First-principles data

r2SCAN0 predicts that protoenstatite (MgSiO3) has an optical dielectric constant of 2.56, a lowest zone-center optical phonon frequency of 78 cm^-1 and an ω_max(Γ) with LO–TO splitting of 1192 cm^-1. As measured, MgSiO3 (Pbca) has an electronic permittivity of 2.76 (along a, 60 K, polarised infrared reflectance).

isotropic Eliashberg theory in r2SCAN predicts that MoZn3 (Pm-3m) has an isotropic Eliashberg Tc of 0.0 K.

HSE gives YbBr2 (Pbcn) a calculated Eg of 3.14 eV.

Boltzmann equation in r2SCAN, with Ge's mass set to 28.1 predicts that Na2ZnGeO4 (Pc) (temperature: 300, grain: 20, mass of: Ge, mass: 28.1) has a wave-like tunneling fraction of the lattice thermal conductivity at 300 K from the Boltzmann transport equation in r2SCAN with the mass of one element altered of 5.70 %, a Γ_4ph/Γ_total of heat-carrying phonons at 300 K (r2SCAN, BTE, mass of one element changed) of 10.4 %, a mean free path above which phonons carry half of the heat at 300 K (Boltzmann transport equation, r²SCAN, altered mass for one element) of 60.3 nm, a lattice thermal conductivity along the a axis at 300 K from the Boltzmann transport equation in r2SCAN with the atomic mass of one element changed of 6.40 W/(m K), a b-axis lattice thermal conductivity at 300 K (BTE, r2SCAN) with the atomic mass of one element changed of 5.07 W/(m K) and a κph ∥ c (300 K, phonon BTE, DFT-r2SCAN, modified mass for one element) of 7.13 W/(m K).

r²SCAN gives cubic CuTi2S4 an rms electron velocity at the Fermi level of 2.87 10⁵ m/s, a ħω_p,a of 2.31 eV, a plasma energy along the b direction of 2.31 eV and a Drude plasma frequency for E ∥ c of 2.31 eV.

r²SCAN gives α-Mg an E_f of 0.00 eV atom⁻¹.

r²SCAN predicts that Sc2MoO6 (P321) has a density ρ of 4.47 g/cm³, a decomposition energy (negative if stable) of 34 meV atom⁻¹ and an atomization energy per atom of 6.49 eV atom⁻¹.

Boltzmann equation in r2SCAN+U predicts that AgMnO2 (C2/m) (remark: without scattering by spins) has a lattice thermal conductivity anisotropy κ_max/κ_min at 300 K (r2SCAN+U, BTE) of 3.64, a r2SCAN+U BTE phonon thermal conductivity κph in the direction of poorest heat conduction at 300 K of 9.09 W/(m K) and an isotropically averaged lattice contribution to the thermal conductivity at 300 K (DFT+U, r2SCAN functional) of 23.2 W/(m K).

QSGW with the vertex gives Mg2Si (Fm-3m) a quasiparticle band gap from QSGW including vertex corrections of 0.75 eV and a smallest direct gap in vertex-corrected quasiparticle self-consistent GW of 2.46 eV. When it is measured, the band gap is 0.77 eV (antifluorite, 0 K) and the smallest direct gap is 2.17 eV (roughly, at 77 K, by reflectivity).

HSE gives BiSc3S6 (P21/m) a calculated Eg of 2.42 eV.

r²SCAN gives MgMn2Sb2 (P-3m1) a largest local moment of 4.18 μ_B, a volume magnetization μ0M of 0.00 T and an energy advantage of parallel spin alignment over the best alternative arrangement of -243 meV per magnetic atom.

r2SCAN+rVV10 predicts that Y7Cu2Te2 (Imm2) has a volume per atom of 26.9 Å3/atom.